Calculated properties

HISS predicts that tetragonal FePd₃Ni₄ (I4/mmm) has a volume per atom of 13.5 Å^3/atom. r²SCAN gives rhombohedral LiClF₆ (R3̄) a volume per atom of 12.9 Å^3/atom. GGA-PBEsol gives rhombohedral In₅Ga₃As₅Sb₃ (R3m) (ε_biax = +1.2% in the (0001) plane) a volume per atom of 29.0 Å^3/atom. rVV10 gives triclinic C₄H₁₂F₄O₂Se₂Sn₂ (P1̄) ([100] axis strained uniaxially by +2.4%) a volume per atom of 12.0 Å^3/atom. HSE12 predicts that rhombohedral Co₂NiIn₂ (R3m) has a volume per atom of 15.6 Å^3/atom. DFT-LDA gives tetragonal Ge₂TeSe (P4/mmm) a volume per atom of 23.0 Å^3/atom. EAM (force field) predicts that Co5Al (P-62m) (-2% biaxial strain in the (0001) plane) has a volume per atom of 10.5 Å^3/atom. MACE-MPA-0 (machine-learned potential) predicts that RuO2 (C2/m) (+0.5% biaxial strain in the (001) plane) has a volume per atom of 11.7 Å^3/atom. Experiment gives unstrained RuO2 (P42/mnm) a volume of 10.45 Å³/atom (diffraction).